crystal	symmetry	system	theory	remark	result	lab value
shandite Co₃Sn₂S₂	-	(101̄0) plane strained biaxially by +3%	DFT-PBE	-	maximum local spin moment 0.419 Bohr magnetons; strain energy per atom 13.88 meV atom⁻¹; average in-plane normal stress (+ tensile, − compressive) 4.602 GPa	Co3Sn2S2 (R-3m): ordered moment 0.28 μB (for Co, roughly, at 8 K, by neutron diffraction, on co-aligned single crystals)
PbZn2PSb	P4mm	-	DFT-PBEsol	-	ΔE_f 0.1 eV atom⁻¹	-
ScAl3O6	R3	-	HSE03	-	calculated smallest direct gap 6.902 eV	-
hexagonal ordered Ge₁.₅Sn₁.₅N₄	P6̄, #174	(0001) plane strained biaxially by -2.4%	PET-MAD-S 1.6 (machine-learned potential)	-	volume 14 Å^3/atom	-
tetragonal aluminum tantalate (AlTaO₄)	P4̄m2, #115	-	BLYP	-	calculated electronic band gap 3.0 eV	-
Heusler Ni₂MnSn	-	-	PET-OMat-S (machine-learned potential)	without LO-TO splitting	top zone-centre optical mode 214 1/cm	-
phi-AgIn₂	I4/mcm, #140	-	DFT-r2SCAN	doubtful: the k-mesh, or the interpolation on it, may be too coarse	unit-cell edge length a 6.855 angstrom; lattice parameter c 5.743 angstrom; shortest center-to-vertex distance in the Ag coordination polyhedron 2.872 angstrom; maximum distance from Ag to its first-shell neighbors 2.963 angstrom	a = 6.881, c = 5.62 Å (diffraction)
cubic cesium platinum iodide (Cs₂PtI₆)	Fm3̄m, #225	(111) plane strained biaxially by +0.8%	DFT-r2SCAN	-	unit-cell edge length a 11.61 angstrom; mass per unit volume 5.186 g/cm³; average nearest-neighbor distance ⟨d_NN⟩ 3.010 angstrom; shortest center-to-vertex distance in the Cs coordination polyhedron 4.089 angstrom; maximum distance from Cs to its first-shell neighbors 4.127 angstrom; strain perpendicular to the (111) plane -0.429 %	unstrained Cs2PtI6 (Fm-3m): a = 11.361 Å (diffraction)
monoclinic Co₂WTeO₈	P2, #3	-	DFT-PBE	-	average distance from the Te site to its 6 nearest neighbors 1.993 angstrom	-
rhombohedral Zn₅Pb	R32, #155	-	DFT-PBE	-	density of states within about 0.2 eV of the Fermi energy 0.267 states/eV per atom	-
tetragonal Li₆O₂ClBr	P4/mmm, #123	uniaxially strained by +3.6% along [001]	DFT-PBE	-	lowest Γ-point phonon frequency excluding acoustic modes (imaginary reported as negative) 104.4 1/cm; mean electronic dielectric constant ε_∞ 3.367; mean long-wavelength refractive index 1.835; optical birefringence (extraordinary minus ordinary) 0.008	-
glaserite K₃NaS₂O₈	-	-	DFT-PBEsol	-	ΔE_f -1.9 eV atom⁻¹	-
trigonal Pb₂Si₃C₃Sn₂	P3m1, #156	-	PW91	doubtful: it includes the strain energy of another functional's geometry	ΔE_f 0.4 eV atom⁻¹	-
InGa3O6	R3	-	DFT-PBEsol	doubtful: it includes the strain energy of another functional's geometry	ΔE_f -1.8 eV atom⁻¹	-
CdSn2GeO4	Cm	-	HSE06@PBE	-	calculated electronic band gap 1.2 eV	-
monoclinic MgH₄ZnO₄	P2/m, #10	-	GW (G₀W₀@PBE)	-	calculated smallest direct gap 5.743 eV	-
ZrO2	P42/nmc	-	DFT-PBE	-	unit-cell edge length a 3.611 angstrom; lattice parameter c 5.266 angstrom; mass per unit volume 5.960 g/cm³; average nearest-neighbor distance ⟨d_NN⟩ 2.072 angstrom; shortest center-to-vertex distance in the Zr coordination polyhedron 2.072 angstrom; maximum distance from Zr to its first-shell neighbors 2.072 angstrom	a = 3.596, c = 5.177 Å (diffraction), density 6.1 g/cm³ (tetragonal, theoretical density)
orthorhombic Fe₃V₂Sn₃	Ibam, #72	-	DFT-PBE	-	volume 16 Å^3/atom	-
zinc thioaluminate (ZnAl₂S₄)	-	2D sheet	WC	doubtful	workfunction 3.2 eV	-
Sr2ZrPbO6	P4/mmm	-	DFT (LDA)	-	mass per unit volume 6.657 g/cm³; average nearest-neighbor distance ⟨d_NN⟩ 2.225 angstrom; unit-cell edge length a 5.847 angstrom; lattice parameter c 4.157 angstrom; average distance from the Sr site to its 12 nearest neighbors 2.929 angstrom	-
W2Mo2S7Se	Cm	-2.4% biaxial strain in the (100) plane	PBE+D3(BJ)	-	hole conductivity effective mass (directional harmonic mean) 0.846 m0; strain energy per atom 18.90 meV atom⁻¹; average in-plane normal stress (+ tensile, − compressive) -7.427 GPa	-
monoclinic ordered SnS₀.₂₅Se₀.₇₅	Pm, #6	-	rev-vdW-DF2	-	average distance from the Sn site to its 3 nearest neighbors 2.780 angstrom	-
trigonal CuBiSbCl	P3m1, #156	-	DFT (LDA)	-	volume 28 Å^3/atom	-
Al4PAs3	Amm2	+0.75% biaxial strain in the (001) plane	DFT-PBE	-	volume 23 Å^3/atom	-
monoclinic ordered Ga₀.₂₅Al₀.₇₅As	Cc, #9	-	DFT-PBEsol	-	calculated smallest direct gap 1.295 eV	Ga0.25Al0.75As (alloy, F-43m): smallest direct gap 2.42 eV (300 K, Schottky barrier photoresponse)
zincblende magnesium sulfide	-	-	DFT-r2SCAN	-	volume 23 Å^3/atom	MgS (Fm-3m): volume 17.61 Å³/atom (diffraction)
trigonal Cu₂GaAlO₄	P3̄m1, #164	-	PBE+U	-	calculated electronic band gap 1.6 eV	CuAl0.5Ga0.5O2 (alloy, R-3m): band gap 2.84 eV (optical absorption)
monoclinic gallium oxide	-	(001) plane strained biaxially by +1.2%	DFT-PBEsol	-	volume 11 Å^3/atom	unstrained Ga2O3 (C2/m): volume 10.44 Å³/atom (273 K, diffraction)
orthorhombic Cu₂In₃Sn	Amm2, #38	-	DFT-PBEsol	-	ΔE_f 0.1 eV atom⁻¹	-
cubic AgSn₂	Fm3̄m, #225	-	DFT-PBE	doubtful	density of states within about 0.2 eV of the Fermi energy 0.565 states/eV per atom; mean magnitude of the group velocity on the Fermi surface 9.952 10⁵ m/s	-
WSSe	P-3m1	+2% biaxial strain in the (0001) plane, other dimensions held	PBE+D3(BJ)	-	average nearest-neighbor distance ⟨d_NN⟩ 2.466 angstrom; shortest center-to-vertex distance in the Se coordination polyhedron 2.541 angstrom; maximum distance from Se to its first-shell neighbors 2.541 angstrom	-
CaC2-type lanthanum dicarbide	-	-	PET-OMat-S (machine-learned potential)	-	lowest Γ-point phonon frequency excluding acoustic modes (imaginary reported as negative) 262.1 1/cm	-